Simulation summary

When C11H8BrN3O (P-1, No. 2) (at 1 GPa) is calculated with HSE06+D3, the lattice constant a is 5.743 Å, the lattice constant b is 7.175 Å, the lattice constant c is 13.18 Å, the density is 1.907 g/cm³, the mean distance to the nearest neighbour is 1.177 Å and the shortest distance from Br to its first shell of neighbours is 1.882 Å. As measured, C11H8BrN3O (P-1) has a = 5.84, b = 7.332, c = 13.336 Å (single crystal, 120 K, single-crystal X-ray diffraction, on the paper's own axes).